{"formula": "monoclinic ordered LiTe0.5S0.5", "sg": "Cm", "xc": "r2SCAN", "maximum zone-centre phonon frequency ω_max of the modelled cell [cm⁻¹]": 395.9}
{"formula": "monoclinic Na3AgAu2F6", "sg": "C2/m", "xc": "HSE06", "computed energy band gap [eV]": 3.03}
{"formula": "8H-SiC", "case": "pressure: 5 GPa", "observed": "SiC (8-layer polytype, P63mc) at ambient pressure: band gap 2.8 eV (optical)", "xc": "HSE06", "computed energy band gap [eV]": 2.68}
{"formula": "cubic WO3", "sg": "Pm-3m", "case": "applied [001]–[110] shear of +6.75%", "xc": "CHGNet 0.3.0 (machine-learned potential)", "lowest zone-centre optic mode frequency (negative when imaginary) [cm⁻¹]": -172.7}